{"compound": "orthorhombic RbYCdO3", "space_group": "Cmcm", "system": "start: HSE06", "method": "G0W0@HSE06", "least direct gap by G0W0 from HSE06 [eV]": 4.70, "excess of the least direct gap over the band gap by G0W0 from HSE06 [eV]": 0.16}
{"compound": "LaPS", "space_group": "Pnma", "method": "r²SCAN", "energy of formation [eV/atom]": -1.8}
{"compound": "NaLuW2O8", "space_group": "P-3m1", "method": "r²SCAN", "density [g/cm³]": 5.84, "energy above competing phases [meV/atom]": 59, "cohesive energy [eV/atom]": 6.33}
{"compound": "cubic Cs2BiTaO6", "space_group": "Fm-3m", "method": "r2SCAN+rVV10", "energy of formation [eV/atom]": -1.9}
{"compound": "orthorhombic CsBiCdTe3", "space_group": "Cmcm", "method": "HSE06", "volume [Å³/atom]": 39}
{"compound": "tetragonal LiGe", "space_group": "P4/mmm", "experiment": "LiGe (I41/a): volume 17.23 Å³/atom (293 K, diffraction)", "method": "r²SCAN", "volume [Å³/atom]": 15}
{"compound": "orthorhombic Fe5B2", "space_group": "Cmmm", "system": "double counting: fixed, kelvin: 600", "method": "PBEsol+DMFT at 600 K with a fixed double counting", "magnetic ions' share of the states at the poorer edge of the gap by DMFT, taken as 0 if there is no gap or a wide band sets it [%]": 0.0}
{"compound": "modified pyrochlore RbNiCrF6", "space_group": "Imma", "method": "PBE", "net moment [μB/atom]": 0.1}